Simulation summary

r2SCAN+rVV10 gives a (010)-oriented WMo<sub>2</sub> surface in Cmmm, no. 65 (6.6 Å film) a calculated bandgap energy of 0.0 eV.
HSE06@PBE predicts that LiCaHSiO<sub>4</sub> in P2<sub>1</sub>, no. 4 has a calculated bandgap energy of 6.7 eV.
PBE0@PBE gives the (001) face of sellaite (MgF<sub>2</sub>) (9.3 Å film) a calculated bandgap energy of 9.0 eV. Measurements on bulk MgF2 (P42/mnm) find a band gap of 12.4 eV (reflectance).
DFT (PBE) predicts that VTa2NbO8 in Cmm2 has a calculated bandgap energy of 0.0 eV.